Calculated properties

Formula & Space group & Case & observed & Theory & Remark & Result \\
\hline
AgBSe$_2$ & - & gallium substitutional on boron in a sheet, 1/8 substitution & - & HSE06 & - & calculated maximum bandgap in the neighbourhood of the Fermi energy 2.487 eV; calculated highest occupied to lowest unoccupied eigenvalue gap 2.487 eV \\
sphalerite zinc telluride & - & - & band gap = 2.2 eV (approximate) & DD-RSH-CAM & - & calculated maximum bandgap in the neighbourhood of the Fermi energy 2.578 eV; calculated highest occupied to lowest unoccupied eigenvalue gap 2.578 eV \\
monoclinic Ca$_4$PAsBr$_2$ & #10 & neutral bromine-on-phosphorus antisite defect, cell size N$_{atoms}$ = 32 & - & HSE06 & - & calculated maximum bandgap in the neighbourhood of the Fermi energy 2.067 eV; calculated highest occupied to lowest unoccupied eigenvalue gap 0.000 eV \\
monoclinic BaSe$_2$O$_5$ (barium pyroselenite) & #15 & neutral oxygen vacancy (site 1 of 3), cell size N$_{atoms}$ = 32 & - & r2SCAN+D3(BJ) & - & calculated maximum bandgap in the neighbourhood of the Fermi energy 1.938 eV; calculated highest occupied to lowest unoccupied eigenvalue gap 1.938 eV \\
trigonal ordered In$_{0.375}$Ga$_{0.625}$Se$_{0.5}$S$_{0.5}$ & #156 & iodine substitutional on selenium (site 4 of 4), 1/12 substitution & - & r2SCAN+D3(BJ) & - & calculated maximum bandgap in the neighbourhood of the Fermi energy 1.027 eV; calculated highest occupied to lowest unoccupied eigenvalue gap 0.000 eV \\
CdZn2Se3 & P3m1 & Al substituting for Cd, 1 in 4 & - & PBEsol & - & calculated maximum bandgap in the neighbourhood of the Fermi energy 0.915 eV; calculated highest occupied to lowest unoccupied eigenvalue gap 0.000 eV \\
Ca2Ni2OF11 & P1 & far pair & - & r2SCAN & doubtful & calculated maximum bandgap in the neighbourhood of the Fermi energy 1.256 eV; calculated highest occupied to lowest unoccupied eigenvalue gap 1.256 eV \\
Pb3O4 & Pbam & Ni substituting for Pb (site 1 of 2), 1 in 12 & undoped Pb3O4 (red lead, P42/mbc): band gap = 2.14 eV & LAK & - & calculated maximum bandgap in the neighbourhood of the Fermi energy 0.906 eV; calculated highest occupied to lowest unoccupied eigenvalue gap 0.906 eV \\
triclinic TlPb$_5$Sn$_2$S$_4$Se$_4$ & #1 & closely spaced impurity pair & - & HSE06 & - & calculated maximum bandgap in the neighbourhood of the Fermi energy 0.492 eV; calculated highest occupied to lowest unoccupied eigenvalue gap 0.492 eV \\
orthorhombic intermetallic Ba$_2$ZnBi$_2$ & #36 & selenium substitutional on bismuth (8-fold site), 1/12 substitution & - & HSE06 & - & calculated maximum bandgap in the neighbourhood of the Fermi energy 0.312 eV; calculated highest occupied to lowest unoccupied eigenvalue gap 0.000 eV \\
monoclinic magnesium phosphide (Mg$_5$P$_8$) & #12 & sodium substitutional on magnesium (site 3 of 3), 1/20 substitution & - & HSE06 & - & calculated maximum bandgap in the neighbourhood of the Fermi energy 1.146 eV; calculated highest occupied to lowest unoccupied eigenvalue gap 0.000 eV \\
tetragonal hafnium(IV) oxide & - & iridium substitutional on hafnium, 1/8 substitution & undoped HfO2 (phase not stated): band gap = 5.8 eV (approximate) & r2SCAN & doubtful & calculated maximum bandgap in the neighbourhood of the Fermi energy 1.458 eV \\
tetragonal copper zinc gallium telluride (CuZn$_2$GaTe$_4$) & #121 & - & - & PBEsol+D3(BJ) & - & calculated maximum bandgap in the neighbourhood of the Fermi energy 0.693 eV; calculated highest occupied to lowest unoccupied eigenvalue gap 0.693 eV \\
monoclinic Cu$_2$HgGeSSe$_3$ & #8 & - & - & HISS+SOC & - & calculated maximum bandgap in the neighbourhood of the Fermi energy 0.958 eV; calculated highest occupied to lowest unoccupied eigenvalue gap 0.958 eV \\
trigonal cesium calcium indium bromide (CsCaInBr$_6$) & #149 & - & - & HSE06 & - & calculated maximum bandgap in the neighbourhood of the Fermi energy 4.103 eV; calculated highest occupied to lowest unoccupied eigenvalue gap 4.103 eV \\
delafossite copper(I) gallium oxide & #166 & beryllium substitutional on copper, Be doping level: 14.3% & undoped CuGaO2 (R-3m): band gap = 2.55 eV (powder, optical absorption) & PBEsol & - & calculated maximum bandgap in the neighbourhood of the Fermi energy 0.724 eV; calculated highest occupied to lowest unoccupied eigenvalue gap 0.000 eV \\